Computed values

Calculations on monoclinic C5Cl8F4N2O [C2/c] with rVV10 (remark: without LO-TO splitting) yield a highest-frequency Γ mode without LO–TO splitting of 1033 cm-1.
Calculations on perovskite rubidium calcium hydride (under biaxial strain of +1.6% in the (001) plane) with GW (G₀W₀@PBE) yield a calculated E_g^dir of 5.858 eV.
With HSE06 hybrid DFT, we obtain for monoclinic Sb2WO6 [C2/m] a calculated energy band gap of 2.30 eV. Experimentally, Sb2WO6 (P-1) has a band gap of 2.38 eV (nanostructure, UV-vis absorption edge of a suspension).
With GGA-PBEsol, we obtain for Lu3O [P63/mcm] (+1.6% biaxial strain in the (10-10) plane, other dimensions held) an electronic density of states near the Fermi level (within about 0.2 eV) of 0.930 states/eV per atom, an E_strain of 5.737 meV/atom and a mean in-plane stress σ_∥ (positive = tensile) of 2.717 GPa.